First-principles data

- Pb4Al6O12Te [I-43m, No. 217]: PBEsol0 calculated direct band gap 3.832 eV
- GaB2NP2 [P3m1], on the lattice of GaB2NAs2: PBEsol calculated direct band gap 0.554 eV
- ordered Mg0.25Zn0.25Hg0.5Te [I-42m, No. 121], ε_biax = +2% in the (001) plane: r2SCAN energy relative to the unstrained structure 3.537 meV atom⁻¹, average in-plane stress (σxx + σyy)/2 (tensile > 0) 0.842 GPa
- Ti2Nb2RuAl7 [Imm2, No. 44]: PET-OMat-S (machine-learned potential) lowest q = 0 optical phonon frequency ν_opt (minus sign if imaginary) 90.10 cm-1
- platinum [Fm-3m, No. 225]: r2SCAN V/N 15.4 Å^3/atom; vs measured: volume = 15.08 Å³/atom (diffraction)
- VHfCN [R3m, No. 160]: r2SCAN enthalpy of formation -1.21 eV/atom
- beta-tungsten monoboride, ε_biax = +2.4% in the (001) plane: PET-OMAD-S (machine-learned potential) V/N 10.5 Å^3/atom; vs measured: unstrained WB (I41/amd): volume = 10.27 Å³/atom (diffraction)
- Ta5W2 [C2/m]: PBEsol (remark: without LO-TO splitting) highest Γ-point phonon frequency 181 cm-1